Calculated properties

| compound | symmetry | case | functional | remark | result | observed |
|---|---|---|---|---|---|---|
| TaGaSCl₄ | C2 | - | r2SCAN+rVV10 | - | density 3.941 g/cm³; mean distance to the nearest neighbour 2.369 Å; lattice constant a 11.04 Å; lattice constant b 5.371 Å; lattice constant c 6.618 Å; β of the conventional cell 114.2 ° | - |
| Co₂FeAl | P4/mmm | - | GGA-PBEsol | - | longitudinal speed of sound in a polycrystal 6.812 km/s; transverse speed of sound in a polycrystal 3.783 km/s; elastic Debye temperature 561.9 K | - |
| RhPt₂Zn | Cmmm | (001) plane strained biaxially by -4.5% | HSEsol | without LO-TO splitting | highest zone-center phonon frequency 269 cm-1 | - |
| K₂TiH₆ | P6̄2m | - | HLE16 | - | hole mass (harmonic mean over directions) 3.444 m_e | - |
| La₂PdCuZn₄ | Amm2 | - | GGA-PBEsol | - | lowest optical phonon at the zone centre (negative if imaginary) 67.05 cm⁻¹; electron-phonon coupling constant λ 0.408; electrons' mean free path at 300 K 5.250 nm | - |
| MgCdSSe | Pmm2 | -0.8% biaxial strain in the (010) plane | r2SCAN meta-GGA | - | longest distance from Mg to its first shell of neighbours 2.554 Å; strain normal to the (010) plane 0.787 % | - |
| GeSi₅ | I4̄m2 | - | DFT-LDA | - | calculated smallest direct gap 0.524 eV | - |
| MgY₂Ni | Cmmm | - | r2SCAN+rVV10 | - | volume 23.3 Å³/atom | - |
| BaAu₂In | R3̄m | - | HSEsol+SOC | - | volume 27.0 Å³/atom | - |
| CsYIn2Cl6 | R3 | - | GGA-PBEsol | - | hole mass (harmonic mean over directions) 1.271 m_e; shear modulus (Hill average) 2.01 GPa; Young's modulus (Hill average) 5.75 GPa; elastic constant C11 20.85 GPa; elastic constant C12 18.89 GPa; elastic constant C13 11.09 GPa | - |
| Ba₂ZrSnO₆ | Fm3̄m | - | GGA-PBEsol | - | volume 14.3 Å³/atom | - |
| InSbSe₃ | Cmc2₁ | +3% uniaxial strain parallel to [100] | MACE-MPA-0+D3(BJ) (machine-learned potential) | without LO-TO splitting | highest zone-center phonon frequency 205 cm-1 | - |
| V₂Nb₂CN₃ | P4mm | - | r2SCAN meta-GGA | - | formation energy -0.97 eV/atom | - |
| KNa₂VO₈ | I4̄2m | - | GGA-PBEsol | doubtful: the cell and its end members may not have kept one structure | energy of mixing from K3VO8 and Na3VO8 in the I-42m structure 11.94 meV/atom | - |
| ordered Sn₀.₂₅Si₀.₂₅Ge₀.₅ | Fmm2 | (010) plane strained biaxially by +4.5% | GGA-PBEsol | - | density of states within about 0.2 eV of the Fermi level 0.108 states/eV per atom; energy relative to the unstrained cell 29.49 meV/atom; mean in-plane stress, positive in tension 3.836 GPa | - |
| PdAg₇ | Fm3̄m | - | MS-PBEl | - | volume 16.8 Å³/atom | - |
| LuCuO2 | P63/mmc | - | r2SCAN+D3(BJ)-ATM | doubtful | hole mass (harmonic mean over directions) 4.618 m_e | - |
| SO₂ | P2₁2₁2₁ | under an applied pressure of 2 GPa | r2SCAN+D3(BJ)-ATM | - | volume 15.1 Å³/atom | SO2 (Aea2) at ambient pressure: volume 18.45 Å³/atom (143 K, diffraction) |
| linzhiite (FeSi₂) | - | - | AM05 | - | density of states within about 0.4 eV of the Fermi level 0.411 states/eV per atom | - |
| Na₂HgSiSe₄ | I4̄2m | - | GGA-PBEsol | - | hole mass (harmonic mean over directions) 1.055 m_e; elastic constant C11 40.10 GPa; elastic constant C12 32.59 GPa; elastic constant C13 24.43 GPa; elastic constant C33 53.35 GPa; elastic constant C44 -3.46 GPa | - |
| BeZn₃S₂Se₂ | Cmm2 | - | B3PW91 | - | calculated band gap 3.56 eV | - |
| Sc₂NiSb | Amm2 | constrained to the Sc₂NiAs lattice | PET-OMat-S (machine-learned potential) | - | lowest optical phonon at the zone centre (negative if imaginary) 100.4 cm⁻¹ | - |
| BSi₂As | I4̄2d | - | GGA-PBEsol | - | lowest optical phonon at the zone centre (negative if imaginary) 143.2 cm⁻¹ | - |
| CaPb₂F₆ | Immm | - | r2SCAN+rVV10 | - | formation energy -3.14 eV/atom | - |